Ca6Mg2O (Fm-3m), (111) surface, 17.5 Å film by DFT-PBEsol -> theoretical E_g 0.00 eV
Rb2PdF3Cl(1 1 0) surface (Amm2), film thickness 3.5 Å by DFT-HSE06 -> theoretical E_g 4.30 eV
Ti3Ir2Zn3(10-10) surface (P-62m), film thickness 6.0 Å by PBEsol+DMFT -> theoretical E_g 0.00 eV
SrMg2F6(11-20) surface (P-31m), film thickness 10.5 Å by HSEsol -> theoretical E_g 8.18 eV
Hf3Pt2NiAl3 (P-62m) by DFT-HSE06 -> theoretical E_g 0.00 eV
ScZrIn(10-10) surface (P63/mmc), film thickness 17.3 Å by r2SCAN+D3(BJ)-ATM -> theoretical E_g 0.00 eV
Ni3Sb2As2 (P21/c) by DFT-HSE06 -> theoretical E_g 0.00 eV
CoPd (P-6m2), (11-20) surface, 4.0 Å film by DFT-HSE06 -> theoretical E_g 0.00 eV; vs experiment: bulk Pd0.5Co0.5 (alloy): band gap = 0 eV (metallic, no gap)
Sc2FeC2(0 0 1) surface (C2/m), film thickness 10.8 Å by DFT-HSE06 -> theoretical E_g 0.00 eV
GeSb2Se4 (R3m), two-dimensional crystal, 1 monolayer by LAK -> theoretical E_g 0.51 eV
Te(0 0 1) surface (Pm-3m), film thickness 6.5 Å by DFT (LDA) -> theoretical E_g 0.00 eV; vs experiment: bulk Te (P3121): band gap = 0.34 eV (300 K)
ScGaAlInN4 (Pm) by evGW@r2SCAN -> theoretical E_g 3.34 eV
Na2ThF6 (P321) by HISS -> theoretical E_g 10.23 eV
CoCu4Al5(0 1 0) surface (C2/m), film thickness 6.0 Å by HISS -> theoretical E_g 0.00 eV
K3AuBr2 (Immm) by DFT-r2SCAN -> theoretical E_g 3.74 eV
ScGeTe (P4/nmm), (100) surface, 17.2 Å film by DFT-PBEsol -> theoretical E_g 0.00 eV
Na2InGaSe4(1 0 0) surface (I-4), film thickness 6.7 Å by DFT-r2SCAN -> theoretical E_g 1.57 eV
Sc2Zr3Zn2 (R3m), (11-20) surface, 4.8 Å film by DFT-PBEsol -> theoretical E_g 0.00 eV
Mg2HfZn3, (101) slab, roughly 12 Å in thickness, a {310} face of the cubic parent, outermost magnesium substituted with lithium by DFT-HSE06 -> theoretical E_g 0.00 eV
MgZrZn2(1 1 0) surface (Fm-3m), film thickness 11.5 Å by DFT-HSE06 -> theoretical E_g 0.00 eV
Ti2WCo3Ge3 (Amm2) by HSEsol -> theoretical E_g 0.00 eV
Sr2SiF8(0 0 1) surface (C2/m), film thickness 4.4 Å by sX-LDA -> theoretical E_g 8.60 eV
orthorhombic perovskite YInO3(1 0 0) surface, film thickness 11.6 Å by vdW-DF-cx -> theoretical E_g 1.98 eV; vs experiment: bulk YInO3 (P63cm): band gap = 3.8 eV (powder, diffuse reflectance edge)
Zn2SnGeAs4 (I-4), (100) surface, 5.7 Å film by DFT-HSE06 -> theoretical E_g 0.47 eV
Ca2HfO4(1 0 0) surface (Pbam), film thickness 8.5 Å by mTASK -> theoretical E_g 4.58 eV
SnPtGe(1 1 0) surface (F-43m), film thickness 4.4 Å by optB88-vdW -> theoretical E_g 0.00 eV
Ta4GaAlC2(11-20) surface (P-6m2), film thickness 7.7 Å by HISS -> theoretical E_g 0.00 eV
VN(1 1 0) surface (I41md), film thickness 5.6 Å by HISS -> theoretical E_g 1.34 eV; vs experiment: bulk VN (NaCl type, Fm-3m): band gap = 0 eV (a metal, no gap)
Mo2SeTe3 (P2/m) by DFT-HSE06 -> theoretical E_g 1.08 eV
Mg2CdS3(0 1 0) surface (Fdd2), film thickness 18.1 Å by r2SCAN+SOC -> theoretical E_g 3.09 eV
HfVO4 (C2/m) by DFT-HSE06 -> theoretical E_g 3.07 eV
HfZr2Cr2N5(0 1 0) surface (C2/m), film thickness 8.9 Å by DFT-HSE06 -> theoretical E_g 0.00 eV